| compound | space group | case | functional | remark | result | experiment |
|---|---|---|---|---|---|---|
| potassium tetrafluorocuprate(II) (K₂CuF₄) | I4/mmm, #139 | - | DFT-LDA | not the ground state | largest spin moment on one atom 0.000 μB | - |
| YGdO₃ | P3m1, #156 | constrained to the LaYO₃ lattice | r2SCAN meta-GGA | - | largest spin moment on one atom 6.756 μB | - |
| CrCo₄SrO₇ | Cmc2₁, #36 | - | PBE+U | - | largest spin moment on one atom 2.920 μB | - |
| iron monosulfide (FeS) | P6₃/mmc, #194 | - | DFT-LDA | doubtful | largest spin moment on one atom 0.000 μB | FeS (hexagonal): ordered moment = 4 μB (for Fe, neutron diffraction) |
| TiCrBiO₅ | C2/m, #12 | - | r2SCAN meta-GGA | - | largest spin moment on one atom 2.830 μB | - |
| Co₂BaAsPO₈ | R3, #146 | - | revPBE | - | largest spin moment on one atom 2.604 μB | - |
| CrAgTe₂ | R3m, #160 | - | HSE06 hybrid DFT | - | largest spin moment on one atom 3.319 μB | - |
| BaFe2P2Br2 | C2/m | - | r2SCAN meta-GGA | - | largest spin moment on one atom 2.093 μB | - |
| ReO3-type ferric fluoride | Pm3̄m, #221 | +0.8% equibiaxial strain in (001) | DFT-LDA | - | largest spin moment on one atom 4.265 μB; energy relative to the unstrained cell 0.395 meV/atom; mean in-plane stress, positive in tension 0.827 GPa | unstrained FeF3 (pyrochlore, Fd-3m): ordered moment = 3.32 μB (for Fe, neutron diffraction) |
| manganous iodide (MnI₂) | C2/m, #12 | uniaxial strain ∥ [010]: +3.6%, transverse dimensions constant | mBJ | - | largest spin moment on one atom 4.453 μB | unstrained MnI2 (CdI2 type, P-3m1): ordered moment = 4.6 μB (for Mn, helimagnetic phase) |
| Fe₄LaSrO₇ | C2, #5 | - | r2SCAN meta-GGA | - | largest spin moment on one atom 3.720 μB | - |
| quadruple perovskite Mn₄Cu₃CaO₁₂ | Im3̄, #204 | - | GGA-PBE | - | largest spin moment on one atom 2.530 μB; density of states within about 0.4 eV of the Fermi level 0.217 states/eV per atom; spin polarisation near the Fermi level 1.43 % | - |
| MnBa₂Ge₃ | Fddd, #70 | - | GGA-PBE | - | largest spin moment on one atom 3.610 μB | - |
| CoPtW₆ | Pm3̄, #200 | - | GGA-PBEsol | doubtful | largest spin moment on one atom 1.118 μB | - |
| potassium trifluorocobaltate(II) (KCoF₃) | P4/mmm, #123 | uniaxial strain ∥ [100]: -3%, transverse dimensions constant | HSEsol | - | largest spin moment on one atom 2.762 μB | unstrained KCoF3 (P4/mmm): ordered moment = 3.33 μB (powder, for Co, neutron diffraction) |
| manganese monotelluride (MnTe) | P6₃/mmc, #194 | +1.5% equibiaxial strain in (112̄0) | r2SCAN meta-GGA | - | largest spin moment on one atom 4.138 μB | MnTe (P63/mmc): ordered moment = 4.62 μB (for Mn, at 2 K, by neutron diffraction, on a single crystal) |